formula	symmetry	method	result	observed
BaBiO₂Br	C2/m	vdW-DF3-opt2	volume per atom 23 Å³ per atom	-
Cs2MgBe2Se4	P42/mcm	r2SCAN+rVV10	bulk modulus 35 GPa	-
ZrV₂Sn intermetallic	Fm3̄m	DFT-r2SCAN	maximum atomic magnetic moment μ_max 2.60 μ_B; magnetisation μ0M 0.00 T; energetic preference for ferromagnetism over the lowest-lying alternative ordering -653 meV per magnetic atom	-
ordered Cs₀.₅K₁.₅O	P3̄m1	DFT-HSE06	net magnetization 0.0 μB/atom	-
lithium aluminate (LiAlO₂)	P6₃/mmc	DFT-r2SCAN	net magnetization 0.0 μB/atom	-
β-Y₂NCl₃	-	DFT-r2SCAN	net magnetization 0.0 μB/atom	-
Pb2FeSbO6	R3	DFT-r2SCAN	density 8.90 g cm⁻³; E_compound − E_competing phases 56 meV atom⁻¹; cohesive energy 4.45 eV/atom	-
BaCrCoP₂ (barium chromium cobalt phosphide)	I4̄m2	DFT-r2SCAN	density 5.34 g cm⁻³; cohesive energy 4.26 eV/atom; DOS(EF) 0.402 per eV per atom	-
copper(I) vanadate (Cu₃VO₄)	I4̄2m	DFT-HSE06	calculated smallest valence-to-conduction band separation at the same k-point 2.01 eV	optical gap = 1.17 eV (roughly, at an unstated temperature, by diffuse reflectance, on a powder)
LiSrAgTe2	P3m1	DD-r2SCANH with spin-orbit coupling	excess of the smallest direct bandgap over the fundamental bandgap at the DD-r2SCANH level 0.00 eV	-
Mn2NiZnSb	P-6m2	DFT-r2SCAN	volume per atom 16 Å³ per atom	-
BeP₂O₅F₂	C2/c	r2SCAN+rVV10	ΔHf -2.7 eV/atom	-
LaFeTcO₆ (lanthanum iron technetium oxide)	P1	DFT-r2SCAN	ΔHf -2.1 eV/atom	-
alpha-Sr₂VO₄	-	DFT-r2SCAN	bulk modulus 148 GPa	bulk modulus = 135 GPa (powder, Vinet fit)
indium sulfide bromide (InSBr)	P2₁/c	DFT-r2SCAN	density 4.43 g cm⁻³; cohesive energy 3.11 eV/atom	-
Tm₃Lu₃AuBi₂ intermetallic	P6̄2m	DFT-r2SCAN	density 11.29 g cm⁻³; DOS(EF) 0.829 per eV per atom	-
Ag₂ZnO₂ (silver zinc oxide)	C2/c	DFT-r2SCAN	volume per atom 17 Å³ per atom	-
CrReO₄ (chromium rhenium oxide)	C2/m	r2SCAN+U	modulus of rigidity 120 GPa; E-modulus 309 GPa	-
Sr₂MgP₂ (strontium magnesium phosphide)	Cmc2₁	r2SCAN+rVV10	net magnetization 0.0 μB/atom	-
MnNi₃H₄ (manganese nickel hydride)	Pm3̄m	DFT-r2SCAN	volume per atom 7 Å³ per atom	-
Sc₆NpO₁₂ (scandium neptunium oxide)	R3̄	DFT-PBEsol	volume per atom 12 Å³ per atom	-
NaLu₂TaO₄F₄	I4̄	DFT-r2SCAN	volume per atom 12 Å³ per atom	-
Rh₃Zn intermetallic	Pm3̄n	DFT-r2SCAN	maximum atomic magnetic moment μ_max 0.69 μ_B; magnetisation μ0M 0.43 T; abs(P(EF)) 26 %; energetic preference for ferromagnetism over the lowest-lying alternative ordering 3 meV per magnetic atom	-
Sr4FeO5	Pmmn	r2SCAN+U	volume per atom 16 Å³ per atom	-
SrBeB₂C	Pnma	DFT-r2SCAN	net magnetization 0.0 μB/atom	-
K₂Mn₂VS₄ (potassium manganese vanadium sulfide)	Ibam	r2SCAN+rVV10	calculated Eg 0.5 eV	-
NaMnCrF6	P42nm	r2SCAN+U	maximum spin polarization of the current over all directions 0.0 %; maximum altermagnetic splitting ΔE_max 0.00 eV; mean altermagnetic band splitting 0.000 eV; energy gain of the most stable altermagnetic configuration over the lowest non-altermagnetic one -3.4 meV per magnetic atom	-
YOsGa₂ intermetallic	Cmcm	DFT-r2SCAN	ΔHf -0.5 eV/atom	-
RbPdCrF₆ (rubidium palladium chromium fluoride)	Imma	DFT-r2SCAN	net magnetization 0.1 μB/atom	-
cubic elpasolite Cs₂NaGdF₆	-	DFT-PBE	density 4.67 g cm⁻³; E_compound − E_competing phases -14 meV atom⁻¹; cohesive energy 4.61 eV/atom	-
BeZn₂As₂ (beryllium zinc arsenide)	P4̄m2	DFT-r2SCAN	volume per atom 18 Å³ per atom	-
NaAl(CN₂)₂	R3̄m	DFT-HSE06	calculated Eg 5.1 eV	-